DFT results

When the RbK5P2(11-20) surface (P3m1, #156) (8.5 Å thick film) is calculated with r2SCAN+D3(BJ)-ATM, the EA is 1.99 eV.

When YNiGe3 (Cmmm, #65) is calculated with HISS, the calculated E_g is 0.00 eV. When it is measured, the band gap is 0 eV (a metal, no gap).